## MgZn3O4 (space group P-43m)
r²SCAN results
volume: 11.8 Å³/atom

## HfPt5Al4 (space group P4/mmm)
HISS results
volume: 15.0 Å³/atom

## Zn2Al (space group Fm-3m)
MS2 results
volume: 17.4 Å³/atom

## Sn2P2TeSe (space group Imm2)
r²SCAN results
volume: 25.9 Å³/atom

## KLi2F3 (space group I4/mmm)
HSE results
volume: 11.6 Å³/atom

## Mg2YAg (space group F-43m)
rev-vdW-DF2 results
volume: 22.5 Å³/atom

## Li2HgSnSeTe3 (space group Cm), +2.4% uniaxial deformation along [010]
r²SCAN results
volume: 31.4 Å³/atom

## Ti6PdAs2 (space group P-62m)
PET-OMat-S (machine-learned potential) results
volume: 16.4 Å³/atom

## ScGe2 (space group Cmcm), -1% biaxial strain in the (001) plane
HSE12s results
volume: 18.0 Å³/atom

## InGaSb2 (space group R3m)
PET-OMat-S (machine-learned potential) results
volume: 33.3 Å³/atom

## Al2O3 (space group P6_3/mmc), external pressure of 4 GPa
AM05 results
volume: 9.0 Å³/atom
expt.: Al2O3 (R-3c) at ambient pressure: volume 8.50 Å³/atom (diffraction)

## Nb4B2SnS (space group P-6m2)
HSE12+SOC results
volume: 15.0 Å³/atom